Computed values

Compound; Space group; Method; Result; experimental value
CeCoSi; #129; DFT (PBEsol); "a-axis length 3.951 Å; lattice constant c 6.685 Å; crystal density 7.230 g/cm³; average nearest-neighbor distance ⟨dNN⟩ 2.519 Å; minimum first-shell coordination distance d_min of Si 2.308 Å; maximum distance from Si to its first-shell neighbors 2.308 Å"; a = 4.057, c = 6.987 Å (tetragonal CeFeSi-type, 300 K, X-ray diffraction)
Fe3Ir; #123; PBEsol+SOC; "DOS near EF (about ±0.2 eV) 0.779 states/eV per atom; maximum site-projected spin moment 2.665 μB; largest orbital moment magnitude on any atom 0.101 μB"; -